First-principles data

Within DFT (PBEsol), β′-NbRu (12 GPa) is found to have a lattice parameter a of 2.988 Å, a lattice constant c of 3.316 Å, a crystal density of 10.88 g cm⁻³, a ⟨dNN⟩ of 2.685 Å, a minimum distance from Ru to its nearest neighbors of 2.685 Å and a maximum first-shell Ru–neighbour separation r_max of 3.316 Å. Experimentally, NbRu (P4/mmm) at ambient pressure has a = 3, c = 3.38 Å (diffraction).

HfZr₂TiSe₈ (No. 160) (6 GPa) was studied in DFT (PBEsol), where its lattice parameter a equals 4.834 Å, its lattice constant c equals 34.43 Å, its crystal density equals 7.441 g cm⁻³, its ⟨dNN⟩ equals 2.600 Å, its minimum distance from Se to its nearest neighbors equals 2.488 Å and its maximum first-shell Se–neighbour separation r_max equals 2.855 Å.

BaMnSb₂ (No. 139) (-1.5% [001] uniaxial strain) was studied in DFT (PBEsol), where its lattice parameter a equals 4.406 Å, its lattice constant c equals 23.55 Å, its crystal density equals 6.331 g cm⁻³, its ⟨dNN⟩ equals 2.997 Å, its minimum distance from Sb to its nearest neighbors equals 2.682 Å and its maximum first-shell Sb–neighbour separation r_max equals 3.115 Å. In the lab, unstrained BaMnSb2 (D023, I4/mmm) shows a = 4.53, c = 24.34 Å.

Within DFT (PBE), HfZrO4 (I41/a) is found to have a lattice parameter a of 5.108 Å, a lattice constant c of 10.52 Å, a crystal density of 8.074 g cm⁻³, a ⟨dNN⟩ of 2.074 Å, a minimum distance from O to its nearest neighbors of 2.073 Å and a maximum first-shell O–neighbour separation r_max of 2.079 Å.

Within DFT (PBEsol), In₆AlAs₇ (No. 119) is found to have a lattice parameter a of 4.266 Å, a lattice constant c of 42.08 Å, a crystal density of 5.379 g cm⁻³, a ⟨dNN⟩ of 2.600 Å, a minimum distance from As to its nearest neighbors of 2.498 Å and a maximum first-shell As–neighbour separation r_max of 2.636 Å.

TaVMoSi6 (P2) (+2.4% biaxial strain in the (001) plane) was studied in DFT (PBE), where its lattice parameter a equals 4.789 Å, its unit-cell parameter b equals 6.652 Å, its lattice constant c equals 4.678 Å, its crystal density equals 6.408 g cm⁻³, its ⟨dNN⟩ equals 2.575 Å and its minimum distance from Si to its nearest neighbors equals 2.553 Å.

WGeSi (No. 107) ((001) biaxial strain, ε = -0.75%) was studied in DFT (PBE), where its lattice parameter a equals 3.261 Å, its lattice constant c equals 8.108 Å, its crystal density equals 10.96 g cm⁻³, its ⟨dNN⟩ equals 2.644 Å, its minimum distance from Ge to its nearest neighbors equals 2.656 Å and its maximum first-shell Ge–neighbour separation r_max equals 2.696 Å.

Within DFT (PBE), Pd₅In₃ (No. 55) is found to have a lattice parameter a of 5.749 Å, a unit-cell parameter b of 11.32 Å, a lattice constant c of 4.244 Å, a crystal density of 10.53 g cm⁻³, a ⟨dNN⟩ of 2.769 Å and a minimum distance from Pd to its nearest neighbors of 2.724 Å. In the lab, it shows a = 5.6, b = 11.02, c = 4.239 Å (diffraction, on the paper's own axes).

baddeleyite-type titania ((001) biaxial strain, ε = -1.6%) was studied in DFT (PBEsol), where its lattice parameter a equals 4.707 Å, its unit-cell parameter b equals 4.789 Å, its lattice constant c equals 5.058 Å, its crystal density equals 4.714 g cm⁻³, its ⟨dNN⟩ equals 1.893 Å and its minimum distance from O to its nearest neighbors equals 1.849 Å. In experiments on unstrained TiO2 (akaogiite, P21/c), the density is 4.72 g/cm³.

CoPdNi₂ (No. 12) was studied in DFT (PBE), where its lattice parameter a equals 8.478 Å, its unit-cell parameter b equals 2.601 Å, its lattice constant c equals 4.480 Å, its crystal density equals 9.668 g cm⁻³, its ⟨dNN⟩ equals 2.514 Å and its lattice angle β of the conventional cell equals 100.5 °.

Within DFT (PBEsol), C14 TiFe₂ (+2% [112̄0] uniaxial strain) is found to have a lattice parameter a of 4.633 Å, a lattice constant c of 7.586 Å, a crystal density of 7.416 g cm⁻³, a ⟨dNN⟩ of 2.416 Å, a minimum distance from Fe to its nearest neighbors of 2.255 Å and a maximum first-shell Fe–neighbour separation r_max of 2.424 Å. Measurements on unstrained TiFe2 (MgZn2 type, P63/mmc) find a = 4.779, c = 7.761 Å (X-ray diffraction).

CoNiSi₂ (No. 26) (3 GPa) was studied in DFT (PBE), where its lattice parameter a equals 3.097 Å, its unit-cell parameter b equals 5.806 Å, its lattice constant c equals 5.232 Å, its crystal density equals 6.135 g cm⁻³, its ⟨dNN⟩ equals 2.269 Å and its minimum distance from Ni to its nearest neighbors equals 2.292 Å.